First-principles data

GGA-PBEsol run on Al2 Li1 Na1 S4 [C2221] (remark: without LO-TO splitting) finished: highest optical phonon frequency at Γ = 498 1/cm
MACE-MPA-0 (machine-learned potential) run on Fe3 Mn1 [Pm-3m], +0.5% biaxial strain parallel to (001) (remark: without LO-TO splitting) finished: highest optical phonon frequency at Γ = 162 1/cm
GGA-PBEsol run on B1 cesium chloride (remark: without LO-TO splitting) finished: highest optical phonon frequency at Γ = 98 1/cm [measured: CsCl (Pm-3m): highest zone-centre phonon = 101 cm⁻¹ (film, far-infrared transmission)]
PET-MAD-S 1.6 (machine-learned potential) run on TaAs [P-6m2] (remark: without LO-TO splitting) finished: highest optical phonon frequency at Γ = 253 1/cm [measured: TaAs (non-centrosymmetric body-centred tetragonal, I41md): highest zone-centre phonon = 260.9 cm⁻¹ (single crystal, 300 K, polarized Raman scattering)]
MACE-MPA-0 (machine-learned potential) run on Ru4Pt2NiAl7 [P4mm] (remark: without LO-TO splitting) finished: highest optical phonon frequency at Γ = 363 1/cm
GGA-PBEsol run on Mg3 O4 Zn1 [Pmmm], under uniaxial strain of -2% in the [100] direction (remark: without LO-TO splitting) finished: highest optical phonon frequency at Γ = 579 1/cm
MACE-MPA-0 (machine-learned potential) run on InGaAlAs3 [P3m1] (remark: without LO-TO splitting) finished: highest optical phonon frequency at Γ = 334 1/cm
PET-OMat-S+D3(BJ) (machine-learned potential) run on lithium metagermanate [Cmc21], +1% biaxial strain parallel to (010), zero out-of-plane strain (remark: without LO-TO splitting) finished: highest optical phonon frequency at Γ = 767 1/cm
GGA-PBEsol run on half-Heusler MnPtSn, at p = 6 GPa (remark: without LO-TO splitting) finished: highest optical phonon frequency at Γ = 199 1/cm
MACE-MPA-0 (machine-learned potential) run on NbP [P-6m2] (remark: without LO-TO splitting) finished: highest optical phonon frequency at Γ = 260 1/cm [measured: NbP (non-centrosymmetric body-centred tetragonal (NbAs type), I41md): highest zone-centre phonon = 389.2 cm⁻¹ (single crystal, 300 K, polarized micro-Raman)]
PBE+D3(BJ) run on CaCl2-type calcium bromide (remark: without LO-TO splitting) finished: highest optical phonon frequency at Γ = 212 1/cm
PBE+D3 run on wurtzite gallium arsenide [P63mc] (remark: without LO-TO splitting) finished: highest optical phonon frequency at Γ = 264 1/cm [measured: GaAs (P63mc): highest zone-centre phonon = 267 cm⁻¹ (nanostructure, Raman scattering at room temperature)]